First-principles data

compound & space group & system & functional & calculated minimum vertical band gap [eV] & expt. \\
\hline
Ta$_2$O$_5$ (tantalum oxide) & I4/mmm, No. 139 & - & PBEsol & 1.638 & Ta2O5 (Amm2): band gap 4.0 eV (powder, diffuse reflectance) \\
PbSi5N8 & R-3m & on the lattice of GeSi5N8 & PBE0@PBE & 3.272 & - \\
CsNbF$_6$ (cesium niobium fluoride) & R$\bar{3}$, No. 148 & under uniaxial strain of -1% in the [0001] direction & HSE06@PBE & 8.319 & - \\
Al6P5N & P31m & +2.4% biaxial strain in the (0001) plane & HSE06@PBE & 2.280 & - \\
ZrHfGe$_2$O$_8$ & I$\bar{4}$, No. 82 & biaxially strained by -4.5% in the (001) plane & GW (G0W0@PBE) & 6.577 & - \\
Li2TaNbO6 & R3 & +4.5% uniaxial strain along [1-100] & HSE06@PBE & 5.307 & - \\
LaAl$_3$O$_6$ (lanthanum aluminum oxide) & R3, No. 146 & with the lattice vectors of InAl$_3$O$_6$ & HSE06@PBE & 6.732 & - \\
BiPb$_2$NbO$_6$ (bismuth lead niobium oxide) & Amm2, No. 38 & - & vdW-DF & 1.880 & - \\
tetragonal TaRbO$_3$ & - & - & GW (G0W0@PBE) & 4.151 & - \\
SrC$_2$N$_2$Se$_2$ & C2/c, No. 15 & under uniaxial strain of -2.4% in the [001] direction & HSE06@PBE & 4.305 & - \\
KHF2 & I4/mcm & +1.5% uniaxial strain along [100], other dimensions held & HSE06@PBE & 9.775 & - \\
InGaP$_2$ (indium gallium phosphide) & P3m1, No. 156 & under uniaxial strain of +3% in the [11$\bar{2}$0] direction, other dimensions fixed & GW (G0W0@PBE) & 1.106 & unstrained InGaP2 (alloy, F-43m): band gap 1.9 eV (295 K) \\